Computed values

PBEsol run on CrP [Fm-3m] finished: average volume per atom = 13.9 A^3/atom; vs observed: CrP (Pnma): volume = 12.47 Å³/atom (diffraction)
PBEsol run on CrNiO4 [Cmcm] finished: magnetic moment per atom = 0.33 Bohr magnetons per atom
MACE-MPA-0 (machine-learned potential) run on NbAs2 [I4/mmm] finished: shear modulus (VRH average) = 88.74 GPa, Hill Young's modulus EH = 226.9 GPa, elastic stiffness c11 = 284.3 GPa, elastic stiffness c12 = 166.5 GPa, elastic stiffness c13 = 87.38 GPa, elastic stiffness c33 = 293.7 GPa
PBEsol run on AgSc2KO4 [C2/m], -3% axial strain in the [100] direction finished: theoretical smallest valence-to-conduction band gap at the same k-point = 2.630 eV
PBEsol run on LiIn [P4/mmm] finished: average volume per atom = 18.7 A^3/atom; vs observed: LiIn (Fd-3m): volume = 19.53 Å³/atom (diffraction)
PBE run on alpha-Co, initialized in the P-3m1 phase finished: magnetic moment per atom = 1.57 Bohr magnetons per atom; vs observed: saturation moment per atom = 1.71 μB (298 K)
MACE-MPA-0 (machine-learned potential) run on Li2Mg4CoAu [R-3m], +1.2% uniaxial strain along [0001] finished: energy relative to the unstrained structure = 0.679 meV atom⁻¹, uniaxial stress (tension positive) = 1.057 GPa
PBEsol run on InMgMn6C2 [Fm-3m], antiferromagnetic order between adjacent (111) planes finished: magnetic moment per atom = 0.08 Bohr magnetons per atom
PBE run on Ga4CdMgO8 [F-43m], (001) plane strained biaxially by -1% finished: softest optical mode frequency at q = 0 (negative if unstable) = 123.1 1/cm, average electronic part of the relative permittivity = 4.115, orientationally averaged refractive index in the long-wavelength limit = 2.029, birefringence Δn (ne − no) = 0.006
PBE run on VGaCa2O6 [P21/c], lattice parameters set to Ca2InVO6 values (remark: doubtful) finished: hole effective mass mh* harmonically averaged over directions = 2.738 m_0
PBEsol run on rosiaite-type CaSb2O6, +1.5% axial strain in the [1-100] direction finished: unit-cell edge length a = 5.321 angstrom, c lattice constant = 5.003 angstrom, theoretical density = 5.193 g/cm3, average nearest-neighbor distance = 2.047 angstrom, shortest Ca–X distance (X in the first shell) = 2.391 angstrom, largest Ca–ligand distance in the first coordination shell = 2.404 angstrom; vs observed: unstrained CaSb2O6 (P-31m): a = 5.22, c = 5.01 Å
HSE06@PBE run on ZrHfCl8 [P2], (001) plane strained biaxially by +1.5% finished: theoretical smallest valence-to-conduction band gap at the same k-point = 5.266 eV
PBEsol run on Zn3CdTe4 [P-43m] finished: theoretical E_gap = 1.00 eV
SevenNet-l3i5 (machine-learned potential) run on Hf2N [P42/mnm], +3.6% (001) biaxial strain, out-of-plane dimension fixed finished: energy relative to the unstrained structure = 46.83 meV atom⁻¹, average in-plane normal stress (+ tensile, − compressive) = 12.45 GPa
r2SCAN run on NbScO4 [Cmmm], lattice parameters set to YNbO4 values finished: average nearest-neighbor distance = 2.055 angstrom, mean Sc-site bond distance (CN = 6) = 2.203 angstrom
PBE run on Co8MoNb3 [P-4m2] finished: near-Fermi-level density of states (DOS, window half-width ≈ 0.4 eV) = 1.609 states/eV per atom, degree of spin polarisation around EF = -10.04 %, maximum local spin moment = 0.488 μ_B